Computed values

crystal; symmetry; case; theory; remark; result; experiment
TaNi5; Cmmm; -; hybrid DFT (HSE06); without LO-TO splitting; highest phonon wavenumber at q = 0 (without LO–TO splitting) 268 cm⁻¹; -
FeAl; Imma; at 2 GPa; hybrid DFT (HSE06); doubtful: it relaxed to a cell whose proportions differ from the given one's by over 8%; "density of electronic states g(E) within roughly 0.2 eV on either side of the Fermi level 0.296 states/eV per atom; DOS spin polarization near EF -46.06 %; maximum local spin moment 2.825 μB"; FeAl (Pm-3m) at ambient pressure: ordered moment 0 μB (for Fe)